First-principles data

Sn7Si3 in Imm2 by GGA-PBEsol -> calculated VBM–CBM gap 0.00 eV
KTiPCl in #160, -4.5% [0001] uniaxial strain by TPSS -> calculated VBM–CBM gap 0.00 eV
PtNi3Al4 in #123, under +3.6% shear between [001] and [110] by GGA-PBEsol -> calculated VBM–CBM gap 0.00 eV
WSSe, two-dimensional structure, +2.4% equibiaxial in-plane strain by GGA-PBEsol -> calculated VBM–CBM gap 1.38 eV
CdZnSe2 in #156 by HSE -> calculated VBM–CBM gap 1.48 eV [experiment: CdZnSe2 (alloy, F-43m): band gap 2.1 eV (experimental value quoted from Adachi's 2009 compilation)]
orthorhombic nickel monogermanide in #62, (100)-plane biaxial strain: -0.8% by GGA-PBEsol -> calculated VBM–CBM gap 0.00 eV
In2AlN3 in P-3m1, +1.2% uniaxial strain along [11-20] by HSE06@PBE -> calculated VBM–CBM gap 1.84 eV
LiAgF4 in #14, +3% [100] uniaxial strain by PBE0@PBE -> calculated VBM–CBM gap 4.53 eV
Cs2LiInCl6 in R-3m, +0.8% biaxial strain in the (0001) plane by GGA-PBEsol -> calculated VBM–CBM gap 3.34 eV
CsInO2 in #194, pressure: 16 GPa by GW (G0W0@PBE) -> calculated VBM–CBM gap 4.13 eV
Ga2SeS in #160, under +3.38% shear between [1-100] and [0001] by PBE0@PBE -> calculated VBM–CBM gap 2.50 eV
ZrSiO4 in Cmmm by DFT-LDA -> calculated VBM–CBM gap 1.34 eV [experiment: ZrSiO4 (amorphous): band gap 6.0 eV]